[SevenNet-l3i5 (machine-learned potential)] Ti3YN (space group Pm-3m): longitudinal acoustic velocity (polycrystalline average) = 4.951 km s⁻¹, speed of sound (shear waves, polycrystal) = 2.063 km s⁻¹, Debye characteristic temperature from elastic data = 273.3 K
[PET-OMat-S (machine-learned potential)] Co7Ni (space group Pmm2): formation energy per atom = -0.01 eV/atom
[optB86b-vdW] ordered TiS0.5SeTe0.5, nanosheet (remark: doubtful): electron work function = 5.39 eV
[PBEsol] ZnCo3C (space group Pm-3m), spins alternating (111) planes: largest atomic spin magnetic moment = 0.000 μB, relative energy (reference: run with ferromagnetic initial moments) = 10.14 meV per Co atom
[WC] hcp lithium (space group P63/mmc) (remark: without LO-TO splitting): top zone-centre optical mode = 331 1/cm
[PBEsol] Cu3Ga (space group Pm-3m) (remark: without LO-TO splitting): top zone-centre optical mode = 235 1/cm
[PBEsol+D3(BJ)] GaBP2 (space group P-4m2): lowest optical-branch frequency at the BZ center (negative for an imaginary mode) = 159.8 1/cm
[AM05] Ca6BiPbN2 (space group Fm-3m): computed bandgap energy = 0.00 eV
[PBEsol] ordered HgS0.25Se0.75 (space group Cm): atomic volume = 28.1 Å³/atom
[r2SCAN] Ba2LaRuS6 (space group R-3), at 1.5 GPa: magnetic moment = 0.30 μ_B/atom
[SevenNet-0 (machine-learned potential)] B6P3AsSb2 (space group Pm): B0 = 127 GPa
[MACE-MPA-0 (machine-learned potential)] CoAg (space group R-3m): energy relative to the Cmmm phase = -44.22 meV per atom
[PBEsol] Au2InSn2Sb (space group P-4m2): atomic volume = 24.7 Å³/atom
[TPSS] Co2PtNi9 (space group P4/mmm): magnetic moment = 0.78 μ_B/atom
[LDA] KLaTi2O6 (space group Fm-3m): atomic volume = 11.4 Å³/atom
[PBEsol] ordered Ga0.2Al0.8As (space group Cm): density = 4.007 g/cm^3, mean distance to the closest neighbouring atom = 2.458 Å, a-axis lattice constant = 13.32 Å, unit cell dimension b = 4.017 Å, c = 9.833 Å, β (conventional cell) = 119.5 °
[PBEsol] GaInO3 (space group R32) (remark: doubtful): mh* (harmonic average over directions) = 2.157 m0
[PBEsol] rock-salt silicon carbide (space group Fm-3m), +3.6% strain applied along the [111] axis (remark: without LO-TO splitting): top zone-centre optical mode = 396 1/cm; vs experimental value: unstrained SiC (3C (zinc blende), F-43m): highest zone-centre phonon = 797.5 cm⁻¹ (292 K, FTIR reflectance)
[PBE] Hf3SiO8 (space group Immm), -0.8% strain applied along the [010] axis: atomic volume = 11.4 Å³/atom
[PBE+D3(BJ)] gold(I) iodide (space group P42/ncm): me* = 0.50 m0
[HSE06@PBE] wurtzite cadmium telluride, under biaxial strain of +1.6% in the (0001) plane: computed bandgap energy = 1.46 eV; vs experimental value: CdTe (P63mc): band gap = 1.47 eV (film, UV-Vis absorption)
[PET-OMAD-S (machine-learned potential)] ordered Hf0.5Zr0.5VSiGe (space group Pmm2), -2.25% strain applied along the [001] axis: atomic volume = 15.8 Å³/atom
[B3PW91] LiInSe2 (space group P-4m2): computed min. direct gap = 2.430 eV; vs experimental value: LiInSe2 (orthorhombic, Pna21): band gap = 2.86 eV (direct)
[PBE+D3] HgPbSe2 (space group P3m1): atomic volume = 33.9 Å³/atom
[r2SCAN] silicon phosphide, nanosheet, +1% in-plane biaxial strain: electron affinity χ = 3.97 eV
[rev-vdW-DF2] In3GaAl2N6 (space group Cm), -1.2% biaxial strain in the (001) plane: me* = 0.14 m0
[PBE] bismuth scandate (space group P3m1), at the lattice parameters of LuScO3: computed min. direct gap = 1.579 eV
[PW91] CaZn5 (space group P6/mmm): DOS within ~0.2 eV of EF = 0.335 states/eV per atom
[MACE-MPA-0 (machine-learned potential)] alpha-cristobalite SiO2 (space group P41212): energy relative to the Cmcm phase = -9.98 meV per atom
[optB88-vdW] HfSnS2Se2 (space group P3m1), under biaxial strain of -1% in the (0001) plane: strain energy per atom = 2.201 meV per atom, average in-plane stress (tensile positive) = -1.419 GPa
[PBE] HfGeSi4N8 (space group Pm), +2.4% biaxial strain in the (001) plane, other dimensions held: mh* (harmonic average over directions) = 1.233 m0
[r2SCAN+D3(BJ)] WMo3S8 (space group Pmm2), +1% biaxial strain in the (010) plane: atomic volume = 18.2 Å³/atom